First-principles data

Q: What does LDA give for cubic AuIn2 (Fm-3m)?
A: The bulk modulus is 77 GPa.

Task: estimate the vdW-DF2 result for NaI (Fm-3m) (remark: without LO-TO splitting).
Answer: highest zone-center phonon frequency 104 cm⁻¹
In experiments on NaI (Fm-3m), the highest zone-centre phonon is 115 cm⁻¹ (film, far-infrared transmission).

Task: estimate the r2SCANh result for Heusler LiPd2Ge.
Answer: formation energy -0.6 eV per atom

Task: estimate the revPBE result for orthorhombic cesium lead bromide.
Answer: bulk modulus 14 GPa
Measurements on it find a bulk modulus of 17.5 GPa (orthorhombic perovskite, 300 K, high-pressure synchrotron powder XRD).

Q: What does LAK give for C15 MgCu2?
A: The formation energy is -0.1 eV per atom.
Measurements on it find a formation enthalpy of -33.9 kJ/mol (MgCu2 type (C15), 298 K).

Q: What does vdW-DF2 give for monoclinic TaNi3?
A: The spin moment of Ni is 0.00 μB.

Q: What does r2SCAN give for cubic strontium fluoride (Fm-3m)?
A: The lattice constant a is 5.791 Å.
In the lab, it shows a = 5.804 Å (cubic, X-ray powder diffraction).

Task: estimate the vdW-DF2 result for Pb3Bi2S6 (Cmcm).
Answer: volume 29 Å³ per atom
When Pb3Bi2S6 (Cmcm) is measured, the volume is 25.89 Å³/atom (diffraction).

Task: estimate the HSE06 result for Heusler Ni2TiGa (Fm-3m).
Answer: spin moment of Ni 0.22 μB and spin moment of Ti 0.18 μB

Q: What does PBE0 give for tetragonal γ-lithium aluminate?
A: The lattice constant a is 5.168 Å and the lattice constant c is 6.234 Å.
In experiments on it, a = 5.169, c = 6.268 Å (γ, tetragonal).

Task: estimate the HSE06, corrected for spin-orbit coupling result for orthorhombic bismuth selenoiodide (Pnma) (remark: it relaxed far from the starting structure).
Answer: calculated band gap 1.3 eV
Experiment gives it a band gap of 1.32 eV (SbSI type).

Q: What does r2SCAN+D3 give for orthorhombic Cs2CuNbSe4 (Fddd)?
A: The lattice constant a is 5.777 Å, the lattice constant b is 14.504 Å and the lattice constant c is 25.303 Å.
As measured, it has a = 5.804, b = 14.486, c = 25.418 Å (293 K, X-ray diffraction, on the paper's own axes).

Q: What does revPBE give for hexagonal dinickel phosphide?
A: The spin moment of Ni is 0.00 μB.

Q: What does r2SCAN, corrected for spin-orbit coupling give for monoclinic antimony telluroiodide (C2/m)?
A: The calculated band gap is 0.9 eV.
Measurements on SbTeI (phase not stated) find an optical gap of 1.28 eV (in the basal plane, E perpendicular to c).

Task: estimate the PBE0 result for Cs2KMnF6 (Fm-3m).
Answer: net magnetic moment 0.4 μB per atom

Q: What does BLYP give for tetragonal potassium periodate (I4_1/a)?
A: The electronic permittivity is 2.61.

Q: What does revPBE+D3 give for B2 ZrRu?
A: The volume is 17 Å³ per atom.
Measurements on it find a volume of 17.21 Å³/atom (diffraction).

Q: What does rVV10 give for orthorhombic Ba5(BO3)3F (Pnma)?
A: The volume is 16 Å³ per atom.
In the lab, it shows a volume of 16.12 Å³/atom (293 K, diffraction).

Task: estimate the r2SCAN0 result for BiO(IO3) (Pca21).
Answer: calculated band gap 4.8 eV
As measured, it has a band gap of 3.0 eV (powder, UV-vis diffuse reflectance).

Q: What does optB88-vdW give for orthorhombic SiP (Cmc21)?
A: The calculated band gap is 1.2 eV.
As measured, it has a band gap of 1.71 eV.

Q: What does PBEsol give for B2 YIr?
A: The volume is 19 Å³ per atom.
As measured, it has a volume of 19.65 Å³/atom (diffraction).

Q: What does r2SCAN+rVV10 give for Zr3Al (Pm-3m)?
A: The elastic constant C33 is 156 GPa, the elastic constant C44 is 81.1 GPa and the elastic constant C66 is 81.1 GPa.

Task: estimate the vdW-DF-cx result for orthorhombic dicobalt silicide (Pnma).
Answer: net magnetic moment 0.1 μB per atom

Task: estimate the vdW-DF3-opt2 result for tetragonal mercurous fluoride (I4/mmm).
Answer: lattice constant a 3.699 Å and lattice constant c 10.971 Å
Experiment gives it a = 3.67, c = 10.9 Å (D3_1 type).